DFT results

With DFT-LDA, we obtain for Li2TaNbO6 (#148) (ε_biax = +1.2% in the (0001) plane) a cell volume per atom of 10.4 Å³ per atom.
Calculations on KCaCO3F (#187) with PET-OMat-S (machine-learned potential) yield a cell volume per atom of 14.9 Å³ per atom. Measurements on it find a volume of 14.32 Å³/atom (293 K, diffraction).
With GFN1-xTB (tight binding), we obtain for In2Ga3AlN6 (#8) (ε_biax = -0.75% in the (100) plane) a cell volume per atom of 14.0 Å³ per atom.
With DFT (PBEsol), we obtain for tetragonal PbTiO3 (#99) a cell volume per atom of 12.7 Å³ per atom. As measured, it has a volume of 12.68 Å³/atom (298 K, diffraction).
With DFT (PBEsol), we obtain for GeBiSbTe4 (#12) (ε_biax = -1% in the (010) plane) a cell volume per atom of 29.3 Å³ per atom.
Calculations on SnGeSb8Te14 (#10) with DFT-LDA yield a cell volume per atom of 30.6 Å³ per atom.
Calculations on Cu2O (Pn-3m) with PET-MAD-S 1.6 (machine-learned potential) yield a cell volume per atom of 12.7 Å³ per atom. When Cu2O (Pn-3m) is measured, the volume is 12.96 Å³/atom (diffraction).
Calculations on BiS2 (#194) with r2SCAN+D3(BJ) yield a cell volume per atom of 24.1 Å³ per atom.
With MACE-MPA-0 (machine-learned potential), we obtain for BAl2N3 (#156) a cell volume per atom of 9.1 Å³ per atom.
With DFT (PBE), we obtain for Cs3Bi (Fm-3m) a cell volume per atom of 53.9 Å³ per atom.
With MS2, we obtain for wurtzite MgTe (#186) a cell volume per atom of 33.7 Å³ per atom. As measured, it has a volume of 33.00 Å³/atom (diffraction).
Calculations on LiZnPS4 (#82) with DFT (PBE) yield a cell volume per atom of 22.0 Å³ per atom. As measured, it has a volume of 20.96 Å³/atom (diffraction).
Calculations on MnZnO2 (#8) with DFT (PBE) yield a cell volume per atom of 12.9 Å³ per atom.
With DFT (PBEsol), we obtain for NaW3O9 (#191) a cell volume per atom of 13.8 Å³ per atom.
Calculations on TiMoC (#156) with DFT (PBE) yield a cell volume per atom of 12.6 Å³ per atom.
Calculations on Sr2ZrTiO6 (#87) (under uniaxial strain of +1% in the [001] direction) with r2SCAN meta-GGA yield a cell volume per atom of 13.0 Å³ per atom.
With PET-MAD-S 1.6 (machine-learned potential), we obtain for alpha-CsPbI3 (#221) a cell volume per atom of 51.1 Å³ per atom. Experiment gives CsPbI3 (Pnma) a volume of 47.46 Å³/atom (295 K, diffraction).
With PBE+D3(BJ), we obtain for S (#154) (under uniaxial strain of +1.5% in the [1-100] direction) a cell volume per atom of 23.6 Å³ per atom. Experiment gives unstrained S (Fddd) a volume of 26.15 Å³/atom (293 K, diffraction).
Calculations on Ti2VTa2C5 (R-3m) with r2SCAN meta-GGA yield a cell volume per atom of 10.3 Å³ per atom.
With r2SCAN meta-GGA, we obtain for PbSnTe2 (#123) a cell volume per atom of 33.7 Å³ per atom.
With DFT (PBEsol), we obtain for ordered TiSi0.5Ge0.5 (#187) (ε_biax = +2% in the (11-20) plane) a cell volume per atom of 17.1 Å³ per atom.
Calculations on shandite-type Ni3Pb2Se2 (ε_biax = -1.5% in the (10-10) plane) with DFT (PBEsol) yield a cell volume per atom of 18.0 Å³ per atom. Experiment gives unstrained Ni3Pb2Se2 (R-3m) a volume of 18.59 Å³/atom (diffraction).
Calculations on MgTeO4 (Cmcm) with DFT (PBEsol) yield a cell volume per atom of 13.3 Å³ per atom.
With PET-OMAD-S (machine-learned potential), we obtain for MgCo6Ge3Si3 (P-6m2) (at 1.5 GPa) a cell volume per atom of 12.0 Å³ per atom.
Calculations on Sr2N (R-3m) with r2SCAN meta-GGA yield a cell volume per atom of 29.9 Å³ per atom.
With DFT-LDA, we obtain for SnWSe4 (#187) a cell volume per atom of 22.1 Å³ per atom.
With DFT (PBEsol), we obtain for ZrTiV2O8 (#21) a cell volume per atom of 11.7 Å³ per atom.
Calculations on BiNbTe2 (#164) with DFT (PBE) yield a cell volume per atom of 28.3 Å³ per atom.
With DFT (PBE), we obtain for ferberite (FeWO4) a cell volume per atom of 11.3 Å³ per atom. Experimentally, it has a volume of 11.13 Å³/atom (diffraction).
Calculations on ScAlPAs (#9) with PET-OMat-S (machine-learned potential) yield a cell volume per atom of 24.8 Å³ per atom.
With SevenNet-0 (machine-learned potential), we obtain for Sc2BiAlO6 (R3) (+1% uniaxial strain along [0001]) a cell volume per atom of 12.2 Å³ per atom.
With DFT (PBE), we obtain for VNb5N6 (#187) (ε_biax = +1% in the (11-20) plane) a cell volume per atom of 10.5 Å³ per atom.